HSE12s predicts that the (110) surface of ZrRuNiIn in F-43m (6.7 Å film) has a calculated band gap Eg of 0.0 eV.
SCAN gives a 2D slab of epsilon-indium monoselenide (1-layer-thick film) a calculated band gap Eg of 1.9 eV. In the lab, InSe (P-6m2) shows an optical gap of 1.9 eV (film, 2 layers, 300 K, photoluminescence).
HSE12s predicts that Al₄CoGd₂Ge₂ in I4/mmm, tetragonal has a calculated band gap Eg of 0.0 eV.
HSE06 predicts that AlCo₂SbTa₂ in I4̄2d, tetragonal has a calculated band gap Eg of 1.4 eV.
HSE12s gives the (110) surface of V5Cr3 in P4/mmm (8.2 Å film) a calculated band gap Eg of 0.0 eV.
HSE06 gives the (1 1 0) face of strontium orthostannate in Cmce, orthorhombic (7.8-Å-thick slab) a calculated band gap Eg of 3.9 eV. In the lab, bulk Sr2SnO4 (Cmce) shows an optical gap of 4.6 eV (roughly, at an unstated temperature, by optical absorption).
r2SCAN gives the (1 0 0) face of IrTa in Pmma, orthorhombic (6.9-Å-thick slab) a calculated band gap Eg of 0.0 eV.
AM05 gives the (1 0 0) face of Ge₂HfSc₂ in P4/mbm, tetragonal (3.6-Å-thick slab) a calculated band gap Eg of 0.0 eV.
r2SCAN+SOC predicts that V9W in P21/m has a calculated band gap Eg of 0.0 eV.
HSE06 predicts that the (1 1 0) face of Ca₂YZn₃ in P4/mmm, tetragonal (10.1-Å-thick slab) has a calculated band gap Eg of 0.0 eV.
v2-sregTM predicts that the (100) surface of MgSc2Sn2 in P4/mbm (7.4 Å film) has a calculated band gap Eg of 0.0 eV.
r2SCAN gives the (112̄0) face of LaRbS₂ in R3̄m, rhombohedral (4.3-Å-thick slab) a calculated band gap Eg of 3.4 eV. When LaRbS2 (R-3m) is measured, the band gap is 3.84 eV (doped, band edge in photoluminescence excitation).
PBEsol gives the (0 0 1) face of As₂Ba₅ in C2/c, monoclinic (12.9-Å-thick slab) a calculated band gap Eg of 0.0 eV.
DD-r2SCANH gives CaMgO₈Te₂ in P3̄m1, trigonal a calculated band gap Eg of 5.7 eV.
r2SCAN predicts that the (112̄0) face of Co₃NiPd in R3m, rhombohedral (7.6-Å-thick slab) has a calculated band gap Eg of 0.0 eV.
rev-vdW-DF2 predicts that the (1 1 0) face of GeLaRh in I4₁md, tetragonal (7.6-Å-thick slab) has a calculated band gap Eg of 0.0 eV.
PBEsol+U predicts that the (0 0 1) face of O₄TaTi in P2/c, monoclinic (10.0-Å-thick slab) has a calculated band gap Eg of 1.3 eV.
HSE06 predicts that the (1 0 0) face of Ag₂LaZn₂ in I4/mmm, tetragonal (8.5-Å-thick slab) has a calculated band gap Eg of 0.0 eV.
HISS+SOC gives the (1 0 0) face of GaPt₂Sc₂ in Immm, orthorhombic (6.3-Å-thick slab) a calculated band gap Eg of 0.0 eV.
MGGAC gives the (0 1 0) face of N₆Sr in Fddd, orthorhombic (14.4-Å-thick slab) a calculated band gap Eg of 4.2 eV.
HSE06 gives the (1 0 0) face of Ni₄Pt₅ in C2/m, monoclinic (8.0-Å-thick slab) a calculated band gap Eg of 0.0 eV.
HSE06+D3 gives BiAs2SbSe2Te4 in Pm a calculated band gap Eg of 0.6 eV.
GAM gives a thin (010)-oriented layer of Cd₄MgSe₅ (approximately 9 Å thick, {110} in cubic notation, with tellurium replacing the outermost selenium) a calculated band gap Eg of 1.5 eV.
HSE06 gives a thin (101̄1)-oriented layer of RhRu (~9 Å slab cut parallel to {20-21} of the hexagonal parent structure, with Pt occupying the outermost Rh sites) a calculated band gap Eg of 0.0 eV.
HSE12s gives a (100) film of Rb2CdF2Cl2 (about 9 Å thick (on the ordered crystal's own axes)) a calculated band gap Eg of 5.6 eV.
r2SCAN+SOC gives CoCuNi in P4/nmm, tetragonal a calculated band gap Eg of 0.0 eV.
r2SCAN+D3(BJ)-ATM gives wolframite-type scandium niobate in P2/c, monoclinic a calculated band gap Eg of 4.0 eV. In experiments on it, the band gap is 4.8 eV (monoclinic wolframite-type, powder, UV-vis diffuse reflectance).
PBEsol predicts that the (010) surface of Ca3PdNi in P21/m (8.3 Å film) has a calculated band gap Eg of 0.0 eV.
DD-RSH-CAM gives rock-salt cadmium sulfide in Fm3̄m, cubic a calculated band gap Eg of 1.6 eV. When CdS (β) is measured, the band gap is 2.5 eV (single crystal).
BEEF-vdW gives Ca2Ti3O8 in C2/m a calculated band gap Eg of 2.9 eV.
HLE17 gives the (110) surface of Mg2ZnO3 in Cmc21 (9.8 Å film) a calculated band gap Eg of 3.7 eV.
PBEsol gives CoIrPt4Al8 in C2/m a calculated band gap Eg of 0.0 eV.